Task: estimate the r²SCAN result for AlGa3Sb4 (P-43m) (+1.2% uniaxial strain along [111]).
Answer: calculated smallest valence-to-conduction band gap at the same k-point 0.349 eV

Q: What does LDA give for PbSnSeTe (P3m1)?
A: The calculated smallest valence-to-conduction band gap at the same k-point is 0.830 eV.

Experimentally, SnTe (Fm-3m) has a band gap of 0.18 eV (rock salt).
Task: estimate the HSE result for rock-salt SnTe.
Answer: calculated smallest valence-to-conduction band gap at the same k-point 0.241 eV

When In0.5Ga0.5N (alloy, wurtzite, P63mc) is measured, the band gap is 1.75 eV (film, 295 K, optical absorption).
Task: estimate the HSE06@PBE result for ordered In0.5Ga0.5N (Pmn2_1).
Answer: calculated smallest valence-to-conduction band gap at the same k-point 1.273 eV

Q: What does WC give for Ba2TiSnO6 (Fm-3m) (under an applied pressure of 6 GPa)?
A: The calculated smallest valence-to-conduction band gap at the same k-point is 3.178 eV.

Task: estimate the HSE06@PBE result for ordered PtS1.5Se0.5 (P3m1).
Answer: calculated smallest valence-to-conduction band gap at the same k-point 1.502 eV

Experimentally, unstrained LiTaO3 (R3c) has a smallest direct gap of 4.9 eV (298 K).
Task: estimate the HSE06@PBE result for LiTaO3 (R-3c) (+1.5% biaxial strain in the (0001) plane).
Answer: calculated smallest valence-to-conduction band gap at the same k-point 5.139 eV

Measurements on TlInS2 (monoclinic layered, C2/c) find a smallest direct gap of 2.28 eV (300 K, optical measurements).
Q: What does HSE06@PBE give for TlInS2-II?
A: The calculated smallest valence-to-conduction band gap at the same k-point is 1.672 eV.

Experiment gives unstrained PbBr2 (Pnma) an optical gap of 3.97 eV (8 K, polarized reflectance).
Task: estimate the GW (G₀W₀@LDA) result for PbBr2 (Cmce) (+1% (001) biaxial strain).
Answer: calculated smallest valence-to-conduction band gap at the same k-point 3.841 eV

Task: estimate the GW (G₀W₀@PBE) result for AgNO3 (R3m) (with the lattice vectors of KNO3).
Answer: calculated smallest valence-to-conduction band gap at the same k-point 4.502 eV

Task: estimate the PBE0 result for ordered MnPS1.5Se1.5 (Cm) (-0.5% (001) biaxial strain) (remark: doubtful: the step to a band edge, which was taken from another method's bands, may not hold here).
Answer: calculated smallest valence-to-conduction band gap at the same k-point 3.190 eV

When Si (phase not stated) is measured, the smallest direct gap is 3.4 eV (4.2 K, at Γ point).
Q: What does HSE06@PBE give for Si clathrate VIII?
A: The calculated smallest valence-to-conduction band gap at the same k-point is 2.004 eV.